DFT results

At the PBEsol+DMFT level, Ti2 W1 (I4/mmm) shows a calculated electronic band gap of 0.00 eV.
At the HSE06 level, Hg1 Mg3 Mn2 Se6 (P3m1) (with the lattice vectors of Mg3Mn2HgS6) shows an average nearest-neighbor distance of 2.465 Å and a mean distance d_avg of the 4 nearest atoms from the Se site of 2.473 Å.
At the PBEsol level, Br3 Ga1 Rb1 (C2/m) shows an average volume per atom of 36.0 A^3/atom.
According to LDA, La1 Lu3 O6 (R3) (remark: doubtful: it includes the strain energy of another functional's geometry) has a ΔH_f of -3.79 eV atom⁻¹.
According to evGW0@r2SCAN, Al3 In1 Sb4 (P-43m) has a calculated electronic band gap of 1.55 eV.
At the optB86b-vdW level, Hf1 Pd2 Sr1 (P4/mmm) (remark: without LO-TO splitting) shows a maximum zone-center phonon frequency (no LO-TO splitting) of 160 cm^-1.
According to PBEsol, Mg1 Mn3 Se2 Te2 (P3m1) (pressure: 8 GPa) (remark: without LO-TO splitting) has a maximum zone-center phonon frequency (no LO-TO splitting) of 334 cm^-1.
According to LDA, 3R-tantalum diselenide (pressure: 6 GPa) has a near-Fermi-level density of states (DOS, window half-width ≈ 0.2 eV) of 0.776 states/eV per atom and a mean carrier speed at the Fermi energy of 2.963 10⁵ m/s.
According to HSE06, Ag2PbI4 (C2/m) has a calculated E_g^dir of 3.164 eV.
According to PBEsol, Ge1 Si4 Sn1 (P3m1) has an elastic tensor component C44 of 43.43 GPa, a Voigt-Reuss-Hill Poisson ratio ν_VRH of 0.243, a Vickers hardness (empirical model) of 7.044 GPa, a longitudinal sound speed in the polycrystalline material of 6.085 km/s, a transverse elastic wave velocity in the polycrystal of 3.545 km/s and a θ_D from the mean sound velocity of 413.8 K.
At the r2SCAN+SOC level, stannite Cu2HgGeS4 (I-42m) (+1.12% shear strain between [001] and [110]) shows an energy difference ΔE with respect to the unstrained lattice of 0.305 meV/atom and a shear stress σ_s of 0.441 GPa.
According to PET-MAD-S 1.6 (machine-learned potential), Br1 H2 I3 Tl2 (Fmm2) (biaxially strained by -0.5% in the (001) plane) has an energy difference ΔE with respect to the unstrained lattice of 0.149 meV/atom and a mean biaxial stress (tension positive) of -0.149 GPa.
According to MACE-MPA-0+D3(BJ) (machine-learned potential), Cl1 H2 Hg1 N1 (Pmma) (uniaxially strained by -0.5% along [010]) has an energy difference ΔE with respect to the unstrained lattice of 0.030 meV/atom and an applied uniaxial stress (σ > 0 for tension) of -0.123 GPa.
According to r2SCAN, Ru3As7P5 (P1) (+3% uniaxial strain along [010]) has a length of lattice vector a of 4.883 Å, a unit cell dimension b of 7.712 Å, a cell length c of 7.835 Å, a ρ_calc of 6.083 g/cm3, an average nearest-neighbor distance of 2.319 Å and a distance from phosphorus to the closest atom in its first coordination shell of 2.292 Å.
According to PBEsol, InGaSTe2 (Cc) (-1% biaxial strain in the (001) plane) has an energy difference ΔE with respect to the unstrained lattice of 1.143 meV/atom and a mean biaxial stress (tension positive) of -0.627 GPa.
At the r2SCAN level, Mg1 Se2 Te1 Zn2 (Cmc21) shows a minimum optical phonon frequency ω_min at the Γ point (imaginary modes negative) of 45.09 cm^-1, a κ_l,avg (300 K) of 9.168 W m⁻¹ K⁻¹ and an average lattice thermal conductivity of the isotopically pure crystal at 300 K of 9.544 W m⁻¹ K⁻¹.
According to HSE06, Al1 Cu1 Pt1 (Ama2) has a ΔH_f of -0.69 eV atom⁻¹.
Measurements on Pt (Fm-3m) find a volume of 15.09 Å³/atom (diffraction). At the r2SCAN level, Pt (I4/mmm) shows an average volume per atom of 15.5 A^3/atom.
According to LDA, Cs2 Lu1 S4 Y1 (P-3m1) has a calculated E_g^dir of 2.497 eV.
According to HSE06+D3(BJ), Ga1 In1 S2 (R3m) has a calculated E_g^dir of 1.976 eV.
According to mBEEF, BaSe2S (P-421m) (-3% uniaxial strain along [100], other dimensions held) has a calculated E_g^dir of 1.621 eV.
According to HISS, SrCa4O5 (C2/m) (+1.6% biaxial strain in the (001) plane) has a calculated E_g^dir of 6.333 eV.
According to r2SCAN, In4Cu4BiSb3 (P-43m) has an average volume per atom of 22.5 A^3/atom.
According to vdW-DF-cx, layered LiCrO2 (R-3m) has a total magnetic moment per atom of 0.75 μB/atom.